Computed values

Task: estimate the DFT-r2SCAN result for monoclinic Mg2AuZn in P2_1/m.
Answer: shear modulus 32.3 GPa, Young's modulus 83.1 GPa, Poisson ratio 0.29, density 7.17 g/cm³, hydrostatic bulk modulus 60.5 GPa and universal anisotropy index 0.88

Q: What does DFT-r2SCAN give for tetragonal LiBiCu2O4 in P4/nmm?
A: The energy above hull is 8 meV/atom, the cohesive energy is 4.06 eV/atom, the density is 6.78 g/cm³ and the formation energy with spin-orbit coupling is -1.134 eV/atom.

Task: estimate the r²SCAN+rVV10 result for orthorhombic Au4AtCl3 in Cmm2.
Answer: mean electron effective mass 0.82 m_e

Task: estimate the DFT-r2SCAN result for monoclinic strontium tantalum oxynitride in Cc.
Answer: distance to the next valence band 0.00 eV

Task: estimate the DFT-r2SCAN result for cubic AuIn7 in Fm-3m.
Answer: unscreened plasma energy of free electrons 8.91 eV, lowest plasmon 11.14 eV, plasmonic quality −ε1/ε2 at 633 nm 2.1, sunlight absorbed by an opaque piece 10 %, daylight through a 10 nm film 14 % and mean interband ε2 from 800 to 2500 nm 58

Q: What does r²SCAN+U+rVV10 give for trigonal TlMnScBr6 in P-31c?
A: The electron density of states mass is 6.6 m_e, the effective density of conduction states at 300 K is 4.2e+20 per cm³, the distance to the next conduction band of its spin is 0.01 eV, the hole mass is 1.9 m_e, the hole density of states mass is 2.4 m_e and the effective density of valence states at 300 K is 9.6e+19 per cm³.

Q: What does DFT-r2SCAN give for Hf2RhCu in P4/mmm?
A: The permittivity at 633 nm (ε1) is -6.6 and the permittivity at 633 nm (ε2) is 14.

Q: What does DFT-r2SCAN give for monoclinic Au3O4 in P2_1/c?
A: The formation energy is -0.09 eV/atom.

Task: estimate the DFT-r2SCAN result for BiAl2BO6 in C2/c.
Answer: mean Bader charge (Bi) 2.07 e, mean Bader charge (Al) 2.57 e, mean Bader charge (B) 2.45 e and mean Bader charge (O) -1.61 e

Q: What does DFT-r2SCAN give for tetragonal BaCo2Ge2 in I4/mmm?
A: The mean Bader basin volume (Ba) is 26.1 Å³, the mean Bader basin volume (Co) is 14.8 Å³ and the mean Bader basin volume (Ge) is 22.6 Å³.

Task: estimate the DFT-r2SCAN result for orthorhombic Sr4PtZn3 in Pmm2.
Answer: resistivity times mean free path along worst axis 39.2 ×10⁻¹⁶ Ω m²

Q: What does r²SCAN+rVV10 give for rhombohedral Sr8AsP3Cl4 in R-3m?
A: The field gradient Vzz (As) is 4.76 ×10²¹ V/m², the field gradient's asymmetry (As) is 0.00, the quadrupole coupling size (As) is 35.8 MHz, the highest NQR line (As) is 17.9 MHz, the field gradient Vzz (P) is 2.00 ×10²¹ V/m² and the field gradient's asymmetry (P) is 0.13.

Task: estimate the r²SCAN+rVV10 result for orthorhombic C10H4S4 in C222_1.
Answer: distance to the next valence band 0.00 eV

Task: estimate the DFT-r2SCAN result for monoclinic Sc6C2O2N in C2/m.
Answer: elastic constant (C11) 329 GPa, elastic constant (C12) 75.8 GPa, elastic constant (C13) 72.4 GPa, elastic constant (C22) 322 GPa, elastic constant (C23) 65.1 GPa and elastic constant (C33) 298 GPa

Task: estimate the r²SCAN+rVV10 result for orthorhombic Mg2SnSe4 in Pnma.
Answer: elastic constant (C11) 75.9 GPa, elastic constant (C12) 32.4 GPa, elastic constant (C13) 27.0 GPa, elastic constant (C22) 74.9 GPa, elastic constant (C23) 25.9 GPa and elastic constant (C33) 116 GPa

Task: estimate the r²SCAN+rVV10 result for orthorhombic Cs2GeP2 in Ibam.
Answer: volume 33.6 Å³/atom

Task: estimate the r²SCAN+rVV10 result for monoclinic CoTh2Br2 in C2/m.
Answer: interband ε2 (0.5 eV) 7.6, interband ε2 (0.75 eV) 13, interband ε2 (1 eV) 10, interband ε2 (1.25 eV) 6.1, interband ε2 (1.5 eV) 6.9 and interband ε2 (2 eV) 5.8

Task: estimate the r²SCAN+rVV10 result for rhombohedral sodium hexachloroplumbate in R-3.
Answer: electron density of states mass 1.6 m_e, effective density of conduction states at 300 K 5e+19 per cm³, distance to the next conduction band 4.70 eV, hole mass 2.8 m_e, hole density of states mass 5.8 m_e and effective density of valence states at 300 K 3.5e+20 per cm³

Q: What does DFT-r2SCAN give for orthorhombic SrNi in Cmcm?
A: The elastic constant (C44) is 20.1 GPa, the elastic constant (C55) is 16.6 GPa and the elastic constant (C66) is 26.3 GPa.

Q: What does r²SCAN+rVV10 give for orthorhombic C2H8AgAsF6N2 in Pnma?
A: The volume is 10.2 Å³/atom.
Experiment gives it a volume of 10.87 Å³/atom (293 K, diffraction).

Q: What does DFT-r2SCAN give for monoclinic RhPtZn in Pm?
A: The states at the Fermi level is 0.61 per eV per atom.

Task: estimate the r²SCAN+rVV10 result for monoclinic In3SiF7 in Cm.
Answer: mean Bader basin volume (In) 27.6 Å³, mean Bader basin volume (Si) 2.3 Å³ and mean Bader basin volume (F) 14.0 Å³

Task: estimate the r²SCAN shifted to the HSE06 gap+SOC result for orthorhombic La3BiTe6 in Cmc2_1.
Answer: refractive index at 589 nm (along a) 3.59, refractive index at 589 nm (along b) 3.54 and refractive index at 589 nm (along c) 3.50

Q: What does r²SCAN+rVV10 give for rhombohedral HgBiAs in R3m?
A: The bulk modulus is 21 GPa.

Q: What does r²SCAN+rVV10 give for MgBi2 in Cmcm?
A: The quadrupole coupling size (Bi) is 253 MHz and the highest NQR line (Bi) is 41.1 MHz.

Task: estimate the DFT-r2SCAN result for Ca2Cu3Al2 in C2/m.
Answer: interband ε2 (3 eV) 7.1 and interband ε2 (5 eV) 5.1

Q: What does DFT-r2SCAN give for Na4In3RuO8 in R-3m?
A: The electrons per atom (filled shells, O 2p) is 5.0 and the band centre from the valence band top (filled shells, O 2p) is -3.96 eV.

Task: estimate the r²SCAN+rVV10 result for tetragonal K3MgCl5 in I4/mcm.
Answer: field gradient Vzz (Mg) -0.62 ×10²¹ V/m², field gradient's asymmetry (Mg) 0.00, quadrupole coupling size (Mg) 2.97 MHz and highest NQR line (Mg) 0.890 MHz

Q: What does DFT-r2SCAN give for hexagonal Nb2Cr3Ru in P6_3/mmc?
A: The bulk modulus is 161 GPa.

Task: estimate the DFT-r2SCAN result for monoclinic Sc6P2Te3S in C2/m.
Answer: resistivity times mean free path along worst axis 51.9 ×10⁻¹⁶ Ω m²

Q: What does DFT-r2SCAN give for Ti4CN3 in P2/c?
A: The shear modulus is 206 GPa, the Young's modulus is 499 GPa, the Poisson ratio is 0.21, the density is 5.29 g/cm³, the hydrostatic bulk modulus is 286 GPa and the universal anisotropy index is 0.02.

Task: estimate the r²SCAN+rVV10 result for orthorhombic SiP in Cmc21.
Answer: elastic constant (C11) 171 GPa, elastic constant (C12) 24.6 GPa, elastic constant (C13) 9.7 GPa, elastic constant (C22) 130 GPa, elastic constant (C23) 15.0 GPa and elastic constant (C33) 26.2 GPa